First-principles data

## ordered Zr<sub>0.5</sub>Ti<sub>0.5</sub>S in No. 59, superlattice period 2 + 2
GGA-PBEsol results
cell volume per atom: 15.8 Å³ per atom

## InGaP2 in P3m1, 3 + 3 superlattice
r²SCAN results
cell volume per atom: 22.9 Å³ per atom

## La<sub>2</sub>Ni<sub>2</sub>SnSiN<sub>2</sub> in No. 99, superlattice period 1 + 1
GGA-PBEsol results
cell volume per atom: 16.3 Å³ per atom

## Mn<sub>2</sub>CoIn in No. 216
MS2 results
remark: not the ground state
cell volume per atom: 14.2 Å³ per atom

## NdGa<sub>2</sub>Sb in No. 123
SevenNet-l3i5 (machine-learned potential) results
cell volume per atom: 23.8 Å³ per atom

## Co<sub>2</sub>Ir<sub>2</sub>Rh in No. 83, superlattice period 1 + 1
GGA-PBEsol results
cell volume per atom: 12.5 Å³ per atom

## LaRhPdSbAs in P4/nmm
MACE-MPA-0 (machine-learned potential) results
cell volume per atom: 21.0 Å³ per atom

## rhombohedral perovskite KNbO<sub>3</sub>
HSE results
cell volume per atom: 12.9 Å³ per atom
experiment: KNbO3 (P4mm): volume 12.98 Å³/atom (diffraction)

## Co4CuAg in P4/nmm, 2 + 2 superlattice
GGA-PBEsol results
cell volume per atom: 11.7 Å³ per atom

## Pt<sub>4</sub>CoNi in No. 129, superlattice period 2 + 2
EAM (force field) results
cell volume per atom: 13.5 Å³ per atom

## Ca2PtRhSi2 in P-4m2, 1 + 1 superlattice
r²SCAN results
cell volume per atom: 19.8 Å³ per atom

## CaIrO3-type MgGeO<sub>3</sub>
HSE results
cell volume per atom: 9.1 Å³ per atom
experiment: MgGeO3 (C2/c): volume 10.88 Å³/atom (293 K, diffraction)